We ran r2SCANh on NbSr₂O₃N (Cmc2₁, #36) and found that its computed minimum direct band gap is 2.30 eV, its volumetric mass density is 5.31 g/cm3 and its signed distance to the hull of all other phases (positive above) is -21 meV/atom.

We ran r2SCAN+D4 on AsN₄S₄F₅ (P2₁/m, #11) and found that its computed minimum direct band gap is 2.06 eV.

We ran HSE06 hybrid DFT on RbVMoCl6 (P3m1) and found that its computed minimum direct band gap is 2.78 eV and its volumetric mass density is 2.68 g/cm3.

When AlInMnSe₄ (I4̄, #82) is calculated with HSE06 hybrid DFT, the computed minimum direct band gap is 2.52 eV.

We ran HSE06+D3 on ZrPt₂S₆ (P3̄1m, #162) and found that its computed minimum direct band gap is 1.93 eV, its volumetric mass density is 6.30 g/cm3 and its signed distance to the hull of all other phases (positive above) is 146 meV/atom.

We ran DFT (PBE) on RbCaBi (P4/nmm) and found that its computed minimum direct band gap is 0.99 eV.

When V₂ScBiO₈ (I4̄m2, #119) is calculated with HSE06 hybrid DFT, the computed minimum direct band gap is 3.89 eV.

When Mg₂LiKH₆ (P312, #149) is calculated with HSE06 hybrid DFT, the computed minimum direct band gap is 4.67 eV and the volumetric mass density is 1.14 g/cm3.

When RhTeCl (P3̄m1, #164) is calculated with HSE06 hybrid DFT, the computed minimum direct band gap is 2.17 eV. Measurements on RhTeCl (Cm) find a band gap of 0.7 eV (295 K, transmission EELS onset).

We ran HSE06 hybrid DFT on Ag₂S (P4₂/nnm, #134) and found that its computed minimum direct band gap is 1.49 eV. In the lab, Ag2S (low-temperature monoclinic, P21/c) shows a band gap of 1.0 eV (298 K).

When TiN₃Cl₃ (P1̄, #2) is calculated with HSE06 hybrid DFT, the computed minimum direct band gap is 3.61 eV.

We ran HSE06 hybrid DFT on perovskite CaCsF₃ and found that its computed minimum direct band gap is 9.12 eV, its volumetric mass density is 4.06 g/cm3 and its signed distance to the hull of all other phases (positive above) is -21 meV/atom.

We ran r2SCAN meta-GGA on Be2BPO6 (P21) and found that its computed minimum direct band gap is 6.97 eV.

We ran HSE06 hybrid DFT on cubic BAs and found that its computed minimum direct band gap is 4.11 eV. Measurements on BAs (F-43m) find a smallest direct gap of 4.12 eV (298 K, ellipsometry).

We ran HSE06 hybrid DFT on KNaFeO₅P (P2₁/m, #11) and found that its computed minimum direct band gap is 4.45 eV and its volumetric mass density is 2.60 g/cm3.

When NbI2Cl2 (Immm) is calculated with HSE06 hybrid DFT, the computed minimum direct band gap is 1.86 eV.

When Au₂AgLuO₄ (P1̄, #2) is calculated with HSE06 hybrid DFT, the computed minimum direct band gap is 2.38 eV.

When ScBe₃O₃F₃ (R3, #146) is calculated with HSE06 hybrid DFT, the computed minimum direct band gap is 7.27 eV, the volumetric mass density is 3.15 g/cm3 and the signed distance to the hull of all other phases (positive above) is 160 meV/atom.

We ran HSE06 hybrid DFT on HgTlCl₃ (Pnma, #62) and found that its computed minimum direct band gap is 3.45 eV. Measurements on it find a band gap of 2.74 eV (single crystal, 292 K, optical absorption edge).

We ran HSE06 hybrid DFT on Ag₂K₂GeS₄ (Fddd, #70) and found that its computed minimum direct band gap is 2.80 eV.

We ran HSE06 hybrid DFT on Sn₂Pd₂TaSc (I4̄2d, #122) and found that its computed minimum direct band gap is 0.85 eV.

When CaMg2P2 (P-3m1) is calculated with r2SCAN meta-GGA, the computed minimum direct band gap is 2.81 eV.

We ran HSE06 hybrid DFT on WO₅Te (C2, #5) and found that its computed minimum direct band gap is 4.39 eV.

We ran HSE06 hybrid DFT on YCuS2 (P212121) and found that its computed minimum direct band gap is 2.33 eV.